formula	symmetry	case	method	result	experiment
BiSb3Te6	Pm, no. 6	freestanding sheet, 1 monolayer	HSE06	theoretical smallest direct gap 1.253 eV	bulk BiSb3Te6 (alloy, R-3m): band gap = 0.17 eV (FTIR absorption edge)
InAl2N3	P3m1, no. 156	(11-20) slab, thickness t = 9.8 Å	PBE	mean distance to the nearest neighbour 1.905 Å; distance between the film's outermost nuclei 8.820 Å; shortest distance between two atoms 1.787 Å	-
LiAlO2	P41212	-	HSE06@PBE	theoretical smallest direct gap 6.263 eV	-
Mn2STe	R3m	(11-20) surface, 6.3 Å film	PBE	density of states within about 0.2 eV of the Fermi level 0.474 states/eV per atom; spin polarisation near the Fermi level 71.48 %; largest spin moment on one atom 4.312 μB	-